Formula  Space group  experiment  Method  Result
BiNbO4  Pnna  band gap = 3.08 eV (powder, diffuse reflectance); BiNbO4 (P-1): optical gap = 3.36 eV (at an unstated temperature, by diffuse reflectance, on a polycrystal)  HSE06  computed direct band gap 4.46 eV; computed band gap with SOC 4.10 eV; computed spin-orbit-corrected direct band-gap energy 4.23 eV
tetragonal NH4Br  -  -  HSE06  computed direct band gap 5.59 eV; computed band gap with SOC 5.49 eV
TiOCl3  P21  -  HSE06  computed direct band gap 3.72 eV; computed band gap with SOC 3.70 eV
Tl3Cd2MnCl9  P-3m1  -  r2SCAN+U+rVV10  computed direct band gap 2.77 eV; computed band gap with SOC 2.48 eV
KSbS3  P21  -  r2SCAN+rVV10  computed direct band gap 1.89 eV; computed band gap with SOC 1.85 eV
C15H10ClNO2  P-1  -  HSE06  computed direct band gap 2.56 eV; computed band gap with SOC 2.56 eV
TeSeO  P21/m  -  HSE06  computed direct band gap 2.08 eV; computed band gap with SOC 1.85 eV; computed spin-orbit-corrected direct band-gap energy 1.98 eV
CsInNbCl6  C2/c  -  HSE06  computed direct band gap 1.58 eV
Mg2HgSe3  Cc  -  HSE06  computed direct band gap 2.20 eV; computed band gap with SOC 2.08 eV; computed spin-orbit-corrected direct band-gap energy 2.08 eV
Ba11Os4O24  I41/a  -  r²SCAN  computed direct band gap 0.27 eV; computed band gap with SOC 0.19 eV
Rb2U3NbO12  C2/m  -  HSE06  computed direct band gap 2.84 eV
Rb3KMo2O8  P-3m1  -  r²SCAN  computed direct band gap 5.03 eV
Ag3CuF8  C222  -  HSE06  computed direct band gap 1.17 eV
TlYP2S6  P21  -  HSE06  computed direct band gap 3.23 eV; computed band gap with SOC 2.96 eV; computed spin-orbit-corrected direct band-gap energy 3.11 eV
CaSe  P63/mmc  CaSe (Fm-3m): band gap = 3.85 eV; CaSe (NaCl type, Fm-3m): smallest direct gap = 4.9 eV (single crystal, 2 K, direct gap at X point)  HSE06  computed direct band gap 3.50 eV; computed band gap with SOC 3.03 eV; computed spin-orbit-corrected direct band-gap energy 3.35 eV
SrMg2CrN4  Pmn21  -  HSE06  computed direct band gap 2.89 eV; computed band gap with SOC 2.72 eV
Fr4ZnP2  R-3m  -  HSE06  computed direct band gap 1.41 eV; computed band gap with SOC 1.02 eV; computed spin-orbit-corrected direct band-gap energy 1.34 eV
LuGaO3  P63cm  -  GW (G0W0@r2SCAN)  computed direct band gap 5.25 eV; quasi-particle pole strength at the valence band top 0.78; quasiparticle weight at the conduction band minimum 0.84; computed band gap with SOC 5.02 eV; computed spin-orbit-corrected direct band-gap energy 5.02 eV
CaInGaF6  P312  -  HSE06  computed direct band gap 5.04 eV; computed band gap with SOC 4.83 eV
layered perovskite K2SrTa2O7  -  optical gap = 3.8 eV (roughly, at an unstated temperature, by diffuse reflectance, on a powder)  HSE06  computed direct band gap 4.10 eV; computed band gap with SOC 3.61 eV; computed spin-orbit-corrected direct band-gap energy 4.02 eV
CsLiSnSe2  C2/m  -  r2SCAN+rVV10  computed direct band gap 1.54 eV; computed band gap with SOC 1.50 eV
C16H11BrN2O3  P-1  -  HSE06  computed direct band gap 2.88 eV; computed band gap with SOC 2.85 eV
Sr2MnNbO6  I4/m  -  HSE06  computed direct band gap 2.34 eV
AgBiW2O8  C2/m  -  GW (G0W0@r2SCAN)  computed direct band gap 4.28 eV; quasi-particle pole strength at the valence band top 0.76; quasiparticle weight at the conduction band minimum 0.79; computed band gap with SOC 3.74 eV; computed spin-orbit-corrected direct band-gap energy 3.86 eV